{"compound": "Ge2K3LiMg2O8", "space_group": "Pca21", "method": "r²SCAN+rVV10", "volume [Å³/atom]": 14.5}
{"compound": "BaGaO6SrTa", "space_group": "F-43m", "method": "PBE0", "volume [Å³/atom]": 12.7}
{"compound": "Fe2MnO5", "space_group": "Cc", "method": "r²SCAN+U", "volume [Å³/atom]": 10.1}
{"compound": "layered LiCoO2", "space_group": "R-3m", "method": "r²SCANh", "volume [Å³/atom]": 7.9, "experimental value": "volume = 8.04 Å³/atom (298 K, diffraction)"}
{"compound": "Ba3ScTe5", "space_group": "P63/mcm", "method": "r²SCAN+rVV10", "volume [Å³/atom]": 34.3}
{"compound": "GaSbTe", "space_group": "R-3m", "method": "r²SCAN+rVV10", "volume [Å³/atom]": 32.1}
{"compound": "Cs3Ga2Sb3", "space_group": "P-62m", "method": "r²SCAN+rVV10", "volume [Å³/atom]": 40.6}
{"compound": "BaO", "space_group": "F-43m", "method": "r²SCAN", "volume [Å³/atom]": 26.0}
{"compound": "Ni2(PO4)F", "space_group": "Cc", "method": "r²SCAN", "volume [Å³/atom]": 10.6}
{"compound": "ScTeI", "space_group": "Pmmn", "method": "rev-vdW-DF2", "volume [Å³/atom]": 33.2}
{"compound": "BaISi", "space_group": "I41/a", "method": "r²SCAN", "volume [Å³/atom]": 40.1}
{"compound": "Br4H4IIn4N", "space_group": "Cm", "method": "r²SCAN+rVV10", "volume [Å³/atom]": 24.1}
{"compound": "Fe4YZr", "space_group": "F-43m", "method": "r²SCAN", "volume [Å³/atom]": 15.8}
{"compound": "Cs2Te3", "space_group": "Cmc21", "method": "PBEsol", "volume [Å³/atom]": 42.5}
{"compound": "GeIn4Te5", "space_group": "I4/m", "method": "r²SCAN+rVV10", "volume [Å³/atom]": 28.9}
{"compound": "AuGaIn", "space_group": "R-3m", "method": "r²SCAN", "volume [Å³/atom]": 21.3}